Mg2SiTe4 (I-42m, No. 121) by HSE06 → calculated smallest direct gap 2.744 eV
SiH (R-3m, No. 166) by r2SCAN+D3(BJ) → calculated smallest direct gap 2.577 eV
In3Ga2P2Sb3 (C2), +0.8% biaxial strain in the (010) plane by HSE06 → calculated smallest direct gap 0.783 eV
BaAg2TiF8 (P2/m, No. 10), biaxially strained by +1.5% in the (100) plane, cell otherwise fixed by HSE06 → calculated smallest direct gap 3.955 eV
ordered TiSi0.5Ge0.5O4 (I-4m2, No. 119) by B3PW91 → calculated smallest direct gap 4.635 eV
Sc4Al3N7 (R3m, No. 160) by HSE06 → calculated smallest direct gap 2.552 eV, hole mass (harmonic mean over directions) 0.448 m_e
ordered Mg0.5Zn0.5O (P-6m2, No. 187), under uniaxial strain of +0.8% in the [1-100] direction by HSE06 → calculated smallest direct gap 3.767 eV; vs experiment: Mg0.5Zn0.5O (alloy, P63mc): band gap = 4.5 eV (film)
ordered In0.5Ga0.25Al0.25N (I-4, No. 82) by PBE0 → calculated smallest direct gap 2.755 eV
NaSnAs (P3m1, No. 156) by LC-ωPBE → calculated smallest direct gap 5.428 eV; vs experiment: NaSnAs (P63mc): smallest direct gap = 0.76 eV (powder, diffuse reflectance)
Cs2Pd2PtSe4 (Fmmm, No. 69), +0.75% equibiaxial strain in (010) by PBE0 → calculated smallest direct gap 2.816 eV
W3Se2Te4 (P-6m2, No. 187), under uniaxial strain of -0.8% in the [0001] direction by rVV10 → calculated smallest direct gap 0.386 eV
chalcopyrite MgGeP2, +0.75% shear deformation between [100] and [001] by MS1 → calculated smallest direct gap 1.989 eV; vs experiment: unstrained MgGeP2 (sphalerite, F-43m): band gap = 2.0 eV